Simulation summary

Q: What does DFT-LDA give for the scandium aluminum nitride ScAl₃N₄ (Pm-3m)?
A: The bulk modulus is 255 GPa.

Task: estimate the DFT (PBEsol) result for MgAgSb (F-43m) (at 1.5 GPa).
Answer: bulk modulus 74 GPa

Q: What does DFT-LDA give for Al₂NP (P3m1)?
A: The bulk modulus is 123 GPa.

Task: estimate the r2SCAN meta-GGA result for NbWMo₂ intermetallic (Fm-3m).
Answer: bulk modulus 261 GPa

Q: What does r2SCAN meta-GGA give for RuIrCuAg intermetallic (P4mm)?
A: The bulk modulus is 200 GPa.

Task: estimate the DFT (PBEsol) result for the scandium aluminum nitride ScAlN₂ (R3m) (-1.6% [1-100] uniaxial strain).
Answer: bulk modulus 170 GPa

Task: estimate the DFT (PBEsol) result for hcp Sc (P6₃/mmc) (at p = 6 GPa).
Answer: bulk modulus 76 GPa
Experiment gives Sc (hexagonal, P63/mmc) at ambient pressure a bulk modulus of 56.6 GPa.

Task: estimate the PET-OMAD-S (machine-learned potential) result for the potassium zinc arsenide KZnAs (P6₃/mmc).
Answer: bulk modulus 36 GPa

Q: What does PET-OMAD-S (machine-learned potential) give for chalcopyrite SnZnAs₂ (I-42d)?
A: The bulk modulus is 58 GPa.

Q: What does PET-OMAD-S (machine-learned potential) give for RhPt intermetallic (P4/mmm)?
A: The bulk modulus is 280 GPa.

Q: What does DFT (PBEsol) give for the magnesium zinc selenide MgZnSe₂ (R3m)?
A: The bulk modulus is 55 GPa.

Task: estimate the DFT (PBEsol) result for K₂HF (P4/mmm).
Answer: bulk modulus 24 GPa

Task: estimate the DFT (PBEsol) result for rock-salt MgS (Fm-3m) (+1% [001] uniaxial strain).
Answer: bulk modulus 76 GPa
In experiments on MgS (Fm-3m), the bulk modulus is 78.9 GPa (powder, high-pressure equation of state).

Q: What does DFT (PBE) give for AgAuSn intermetallic (I4/mmm)?
A: The bulk modulus is 81 GPa.

Q: What does DFT (PBEsol) give for cubic BP (+0.75% (110) biaxial strain)?
A: The bulk modulus is 161 GPa.
Measurements on unstrained BP (F-43m) find a bulk modulus of 172 GPa.

Q: What does PET-OMAD-S (machine-learned potential) give for SrMg2Si2 (P-3m1)?
A: The bulk modulus is 39 GPa.